Lattice constant a, by material and method

1T-PdTe2: calculated: DFT-LDA 4.01 Å; DFT (PBEsol) 4.039 Å; r2SCAN meta-GGA 4.068 Å; DFT (PBE) 4.098 Å; HSE06 hybrid DFT 4.065 Å | expt.: 4.037 Å (CdI2 type, 300 K, powder XRD refinement); 4.036 Å (CdI2 type)
LaFeSi (P4/nmm): calculated: DFT (PBEsol) 4.046 Å; DFT (PBE) 4.091 Å; r2SCAN meta-GGA 4.081 Å | expt.: 4.052 Å (Cu2Sb type)
Au2HfAl (Fm-3m): calculated: DFT (PBE) 6.617 Å; DFT (PBEsol) 6.532 Å; PBE0 6.581 Å; DFT-LDA 6.488 Å; HSE06 hybrid DFT 6.566 Å | expt.: 6.55 Å (Cu2AlMn type, from two-phase alloy of this nominal composition, X-ray powder diffraction)
CsCl-type CsI: calculated: DFT-LDA 4.402 Å; DFT (PBE) 4.669 Å; DFT (PBEsol) 4.508 Å; PBE0 4.642 Å; r2SCAN meta-GGA 4.614 Å | expt.: 4.57 Å (298 K); 4.571 Å (CsCl type); 4.568 Å (298 K)